Q: What does PBE give for B2 GaNi?
A: The atomic volume is 12.4 Å³ per atom.
Measurements on it find a volume of 12.02 Å³/atom (diffraction).